First-principles data

Formula  Space group  Case  Theory  Remark  Electron affinity [eV]  experiment
corundum-type Ga2O3 (0001) surface  -  4.5 Å thick  revPBE  -  3.50  Ga2O3 (β): electron affinity = 4 eV (bulk)
monoclinic ordered ZrS0.5Se1.5  Cm  freestanding sheet, 3-layer stack  r2SCAN+D3(BJ)  doubtful  5.21  -
cubic ZnTe (110) surface  F-43m  12.9 Å thick  PBEsol  -  3.46  ZnTe (F-43m): electron affinity = 3.53 eV
monoclinic ordered In0.75Ga0.25Se  Cm  freestanding sheet, 1L  PBE+D4  doubtful  4.34  -
tetragonal Ga2AlP3 (100) surface  I-4m2  3.9 Å thick  PBEsol+D3(BJ)  -  3.79  -
monoclinic ZrSe3  P2_1/m  freestanding sheet, 1L  rev-vdW-DF2  -  5.11  -
orthorhombic Mg2SnO4 (010) surface  Pbam  14.7 Å thick  PBE  -  3.63  -
SiO2  -  (110) film, about 12 Å thick, with S for the outermost O  HSE06@PBE  -  3.62  -